Computed values

Within r2SCAN+U, monoclinic Rb₂CoI₄ [P2₁/m, #11] is found to have a mean atomic volume of 44.7 Å³ per atom. In experiments on it, the volume is 43.51 Å³/atom (diffraction).

Within PBE, orthorhombic YCo₂B₆ [Pmma, #51] is found to have a mean atomic volume of 9.0 Å³ per atom.

Within r²SCAN, hexagonal Co₆RhPd [P6̄m2, #187] is found to have a mean atomic volume of 11.8 Å³ per atom.

Within PBEsol, SrTcRhSi2 [I-4m2] is found to have a mean atomic volume of 17.9 Å³ per atom.